HSE run on CdCl2-type CoCl2 (R-3m), sheet, thickness of 2 layers finished: E_vac − E_CBM = 4.05 eV
GGA-PBEsol run on (11-20) HgZnSSe surface (P3m1), 4.0-Å-thick slab finished: E_vac − E_CBM = 3.87 eV
GGA-PBEsol run on (1 1 0) cubic CdF2 surface, 7.7-Å-thick slab finished: E_vac − E_CBM = 4.80 eV [observed: CdF2 (fluorite, Fm-3m): electron affinity = 4 eV (single crystal, photoemission yield)]
GGA-PBE run on CsGaS2-mC16 (C2/c), (100) surface, 10.7 Å film finished: E_vac − E_CBM = 2.48 eV
HSE06@PBE run on (0 1 0) ordered In0.5Al0.5P surface (Pmc2_1), 20.8-Å-thick slab (remark: doubtful: the step to a band edge, which was taken from another method's bands, may not hold here) finished: E_vac − E_CBM = 3.64 eV
vdW-DF-cx run on Hf3ZrS8 (C2/m), sheet, 1 layer finished: E_vac − E_CBM = 5.22 eV
GGA-PBE run on (0 1 0) AlNbO4 surface (Cmmm), 9.7-Å-thick slab finished: E_vac − E_CBM = 5.75 eV
rVV10 run on SnGeSeTe (Pmc2_1), sheet, thickness of 3 layers (remark: doubtful) finished: E_vac − E_CBM = 3.71 eV
WC run on (0001) beta-Si3N4 surface (P6_3/m), 5.9-Å-thick slab finished: E_vac − E_CBM = 3.93 eV [observed: Si3N4 (amorphous): electron affinity = 2.1 eV]
PBE0@PBE run on (11-20) Cd2PI surface (P3m1), 10.9-Å-thick slab finished: E_vac − E_CBM = 3.37 eV
HSE06@PBE run on (1 0 0) In2O3 surface (C2/m), 5.8-Å-thick slab finished: E_vac − E_CBM = 5.31 eV [observed: In2O3 (Ia-3): electron affinity = 4.5 eV]
PBE+D3 run on (0001) InGaO3 surface (R-3), 18.8-Å-thick slab finished: E_vac − E_CBM = 4.60 eV
HSE06@PBE run on (0001) alpha-quartz BeF2 surface, 5.3-Å-thick slab finished: E_vac − E_CBM = 1.91 eV
GGA-PBE run on (11-20) ScGaAlN3 surface (P3m1), 7.6-Å-thick slab finished: E_vac − E_CBM = 3.25 eV
GGA-PBEsol run on (1 0 0) Mg3F2Br4 surface (I4/mmm), 15.4-Å-thick slab finished: E_vac − E_CBM = 3.89 eV
rev-vdW-DF2 run on alpha-PbO (P4/nmm), sheet, 2 layers finished: E_vac − E_CBM = 2.48 eV
DFT-LDA run on (11-20) KYF4 surface (R-3m), 8.1-Å-thick slab finished: E_vac − E_CBM = 1.39 eV
GGA-PBEsol run on HfO2, (100) film, about 9 Å thick, with Zr for the outermost Hf finished: E_vac − E_CBM = 1.96 eV
r²SCAN run on (0 1 0) M'-YTaO4 surface, 5.5-Å-thick slab finished: E_vac − E_CBM = 2.82 eV
GGA-PBE run on MoSe2, point defect Fe_Mo in a sheet, Fe doping level: 25% finished: E_vac − E_CBM = 4.66 eV
r²SCAN+D3(BJ) run on bulk Janus 3R-MoSSe, sheet, 1 ML (remark: doubtful) finished: E_vac − E_CBM = 3.81 eV
r²SCAN run on (0 1 0) ordered Sn0.5Si0.5O2 surface (Cmmm), 6.5-Å-thick slab finished: E_vac − E_CBM = 5.48 eV
GGA-PBE run on (1 1 0) SiCO4 surface (C222_1), 13.5-Å-thick slab finished: E_vac − E_CBM = 5.47 eV
HSE06@PBE run on (0 0 1) BiSeCl surface (Pnma), 15.0-Å-thick slab finished: E_vac − E_CBM = 4.00 eV
GGA-PBE run on (1 0 0) cotunnite-type CaH2 surface, 14.8-Å-thick slab finished: E_vac − E_CBM = 2.22 eV
r²SCAN run on (11-20) Ga2BAs3 surface (P3m1), 7.7-Å-thick slab finished: E_vac − E_CBM = 4.20 eV
PBE+D3(BJ) run on ordered Ge0.5Si0.5P (Cm), sheet, thickness of 2 layers (remark: doubtful) finished: E_vac − E_CBM = 4.30 eV
PBE+D3(BJ) run on Sb2STe2 (R3m), sheet, thickness of 3 layers (remark: doubtful) finished: E_vac − E_CBM = 3.94 eV
PW91 run on SiO2 (Pna21), (010) surface, 10.7 Å film finished: E_vac − E_CBM = 4.40 eV [observed: SiO2 (phase not stated): electron affinity = 0.9 eV]
DFT-LDA run on alpha-GeSe, sheet, thickness of 2 layers finished: E_vac − E_CBM = 3.74 eV [observed: GeSe (Pnma): electron affinity = 4.27 eV (ionisation energy less the band gap)]
PBE+D3(BJ) run on (11-20) Al2NP surface (R3m), 3.4-Å-thick slab finished: E_vac − E_CBM = 2.95 eV
HSE run on Hf3SnSe2S6, neutral point defect Va_S (next to 2 Hf and 1 Sn) in a sheet, 36 atoms/cell (remark: doubtful) finished: E_vac − E_CBM = 5.14 eV